crystal  symmetry  case  method  remark  result  measured
Bi2Se3  -  sheet, two layers, turned 180°, Se over Bi  PBE+D4  -  interlayer binding energy of the bilayer 0.361 J/m²  -
TiCo2Al  P4/mmm  -  PBE  -  electronic density of states near the Fermi level (within about 0.4 eV) 0.583 states/eV per atom; near-E_F spin polarization 34.10 %; maximum local spin moment 0.537 μ_B  TiCo2Al (Fm-3m): ordered moment 0.35 μB (for Co)
SrTiO3  P4mm  -  PBE  doubtful  unit-cell parameter c 3.977 angstrom  -
BiSb  P2_1/m  4 + 4 superlattice  r2SCAN  -  volume 34.4 Å^3/atom  -
PbMgSe2  P6_3mc  -  r2SCAN  -  calculated density 5.045 g/cc; ⟨d_NN⟩ 2.665 angstrom; unit-cell parameter a 4.266 angstrom; unit-cell parameter c 16.26 angstrom; Pb–neighbour distance averaged over the 4 closest atoms 2.970 angstrom  -
cubic Laves phase SrPd2  Fd-3m  -  PET-OMat-S (machine-learned potential)  -  volume 20.8 Å^3/atom  volume 19.77 Å³/atom (diffraction)
Bi2S3  -  nanosheet, two layers, parallel, S over S  PBE+D3  -  interlayer binding energy of the bilayer 0.206 J/m²  -
GeSe2  -  nanosheet  r2SCAN+D3(BJ)  -  calculated direct gap E_g,dir 0.731 eV  -
Co2Pt2CuNi  Pmn2_1  2 + 2 superlattice  PET-OMat-S (machine-learned potential)  -  VRH shear modulus G 82.73 GPa; Young's modulus (Voigt–Reuss–Hill average) 216.4 GPa  -
BiTeF  P6_3mc  -  PBEsol  -  ΔE_f -1.10 eV/atom  -
Mg2Co2N  P4/mmm  -  MACE-MPA-0 (machine-learned potential)  not the ground state  VRH shear modulus G 44.59 GPa; Young's modulus (Voigt–Reuss–Hill average) 117.6 GPa; elastic tensor component C11 161.9 GPa; elastic tensor component C12 39.19 GPa; elastic tensor component C13 89.71 GPa; elastic tensor component C33 279.9 GPa  -
WVO4  Pnc2  -  HSEsol  -  maximum local spin moment 1.958 μ_B  -
Pd2SiGe  P21/c  2 + 2 superlattice  rSCAN  doubtful: it includes the strain energy of another functional's geometry  ΔE_f -0.46 eV/atom  -
CeLaTa2SeS  P4mm  1 + 1 superlattice  MS2  -  volume 24.6 Å^3/atom  -
Ta2WCo  Fm-3m  -  MACE-MPA-0 (machine-learned potential)  -  ν_VRH 0.347; polycrystalline longitudinal sound velocity 4.762 km s⁻¹; S-wave velocity of the polycrystalline material 2.302 km s⁻¹; elastic-constant Debye temperature T_D 307.7 K  -
Ni4SbPAs2  Pmm2  2 + 2 superlattice  PBEsol  -  Sb–neighbour distance averaged over the 6 closest atoms 2.531 angstrom  -